Simulation summary

Cs4SrCdTe4 (space group I222, #23) / r²SCAN+rVV10 / mass per unit volume: 4.31 g cm⁻³ / energy relative to competing phases: 57 meV/atom / cohesive energy: 2.92 eV per atom
LiMnCrS3 (space group R3c, #161) / DFT-r2SCAN / magnetic moment: 0.50 μB/atom
boron subarsenide (B6As) / r²SCAN+rVV10 / mass per unit volume: 3.61 g cm⁻³ / cohesive energy: 6.05 eV per atom; vs expt.: density 3.58 g/cm³ (rhombohedral)
ordered Hg0.4Cd0.6Se0.2S0.8 (space group I-4m2, #119) / r²SCAN+rVV10 / shear modulus: 14 GPa / tensile modulus: 38 GPa
MgAu3Al5 (space group C2/c) / DFT-r2SCAN / atomic volume: 18.5 Å^3/atom
thallium lead triiodide (space group Cmcm, #63) / r²SCAN+rVV10 / calculated E_g: 2.44 eV; vs expt.: band gap 2.3 eV (indirect)
dibarium titanate (space group I4/mmm, #139) / DFT-r2SCAN / formation enthalpy: -3.27 eV per atom; vs expt.: Ba2TiO4 (P21/c): formation enthalpy -2243 kJ/mol, or -3.321 eV per atom
BiSc2Se5 (space group C2/m, #12) / r²SCAN+rVV10 / mass per unit volume: 5.64 g cm⁻³ / energy relative to competing phases: 67 meV/atom / cohesive energy: 4.37 eV per atom
NaYbSiO4 (space group Pnma, #62) / DFT-r2SCAN / formation enthalpy: -3.05 eV per atom
ordered Na0.5Li1.5TlBi (space group P-3m1, #164) / a learned potential, on a structure that the potential relaxed and DFT didn't / volume after relaxation with a machine-learning interatomic potential instead of DFT: 23.46 Å^3/atom / MLIP formation energy (MLIP-relaxed structure, no DFT relaxation): -0.370 eV per atom / MLIP energy above competing phases (MLIP-relaxed structure, no DFT relaxation): 43 meV/atom
AgBi3 (space group Pm, #6) / r²SCAN+rVV10 / magnetic moment: 0.00 μB/atom
ZrV2O5 (space group Cc) / r²SCAN+U / bulk modulus K: 192 GPa